DFT results

Q: What does PBEsol give for a Se(N) center (next to 2 Ga and 2 In) in In2GaN2As [C2] (1 in 10)?
A: The substitutional energy is -0.98 eV.

Q: What does r2SCAN give for a neutral V(Ta) center (next to 5 Al, 7 Cu and 4 Ta) in TaCuAl [Amm2] (36-atom cell)?
A: The average outward movement of the atoms coordinating the defect site is 0.005 Å and the maximum host-atom displacement is 0.074 Å.

Q: What does WC give for the (0001) surface of ZnAg3 [P63/mmc] (4.6 Å film) (remark: doubtful: it includes the strain energy of another functional's geometry)?
A: The surface energy per unit area is 0.92 J/m².

Q: What does PET-OMat-S+D3(BJ) (machine-learned potential) give for a neutral V(S) center in Cu3NbSe3S [R3m] (32-atom cell, from the pure elements)?
A: The formation enthalpy is 3.89 eV.

Q: What does PBEsol give for the (110) surface of InTl2GaSe4 [P2/m] (13.6 Å film)?
A: The EA is 3.61 eV.

Q: What does LDA give for a neutral V(Zn) center in B3 ZnO (32-atom cell, O-rich) (remark: doubtful: it includes the strain energy of another functional's geometry)?
A: The formation enthalpy is 2.88 eV.

Q: What does revPBE give for the (0001) surface of C40 NbSi2 [P6422] (4.4 Å film)?
A: The mean density of states in a window of roughly ±0.2 eV centred on EF is 0.558 states/eV per atom.

Q: What does PBEsol give for a (11-20)-oriented ordered Hf0.5Zr0.5C surface [P-6m2] (6.7 Å film)?
A: The average nearest-neighbor distance is 2.072 Å, the film thickness measured between the outermost atomic centers is 4.957 Å and the minimum interatomic distance is 1.540 Å.

Task: estimate the PET-OMat-S (machine-learned potential) result for a (11-20)-oriented SrCdAlSi2 surface [P3m1] (8.6 Å film).
Answer: surface energy per unit area 0.63 J/m²

Task: estimate the PBE result for the (010) surface of In4AlAs5 [Cm] (4.3 Å film).
Answer: ionisation energy 5.20 eV

Task: estimate the PBE result for PtNiGeSi [P21].
Answer: minimum interatomic distance 2.398 Å

Q: What does HSEsol give for an atomically thin sheet of SnSb2Te4 [R-3m] (1 layer)?
A: The EA is 4.33 eV.

Task: estimate the HSE06@PBE result for a (110)-oriented rocksalt BaTe surface [Fm-3m] (17.5 Å film).
Answer: computed Eg^dir 2.033 eV

Q: What does rev-vdW-DF2 give for a Zr(Ti) center in cubic perovskite SrTiO3 (1 in 7)?
A: The computed largest gap near EF is 2.000 eV and the computed highest occupied to lowest unoccupied eigenvalue gap is 2.000 eV.
As measured, undoped SrTiO3 (perovskite, Pm-3m) has a band gap of 3.25 eV (ellipsometry).

Q: What does PBE give for the (110) surface of chalcopyrite MgSiN2 [I-42d] (8.2 Å film)?
A: The EA is 2.83 eV.

Task: estimate the HSEsol result for a N(C) center in a sheet of C (3.12% N) (remark: doubtful).
Answer: net spin magnetisation per cell 0.500 Bohr magnetons and largest on-site spin moment 0.046 Bohr magnetons

Q: What does PBE+D3(BJ) give for an atomically thin sheet of monoclinic InSe (2 layers)?
A: The computed band gap is 1.49 eV.
When InSe (gamma, layered, R3m) is measured, the optical gap is 1.9 eV (few layers, 2 layers, photoluminescence).

Task: estimate the LDA result for a (111)-oriented Cu3Au-type MnNi3 surface (4.1 Å film).
Answer: work function φ 4.80 eV

Task: estimate the PBEsol result for the (11-20) surface of CuPt-ordered Ga2AsSb [R3m] (4.2 Å film).
Answer: average nearest-neighbor distance 2.470 Å, film thickness measured between the outermost atomic centers 2.891 Å and minimum interatomic distance 2.418 Å

Task: estimate the HSEsol result for a neutral V(In) center (next to 4 As) in InAlAsSb [P3m1] (36-atom cell).
Answer: computed highest occupied to lowest unoccupied eigenvalue gap 0.000 eV and largest on-site spin moment 0.339 Bohr magnetons

Task: estimate the r2SCAN result for a (100)-oriented MgFeF4 surface [Cmmm] (6.7 Å film).
Answer: ionisation energy 5.39 eV

Task: estimate the PBE result for a neutral S(Se) center in Cd3S2Se [P3m1] (24-atom cell).
Answer: average outward movement of the atoms coordinating the defect site -0.080 Å and maximum host-atom displacement 0.102 Å

Task: estimate the rev-vdW-DF2 result for Pt2Pd2Se6TeS [P1].
Answer: average nearest-neighbor distance around Te (CN = 3) 2.599 Å

Q: What does PBE+D3(BJ) give for an atomically thin sheet of WSTe [R3m] (1 layer)?
A: The cleavage energy Ecl is 0.67 J/m².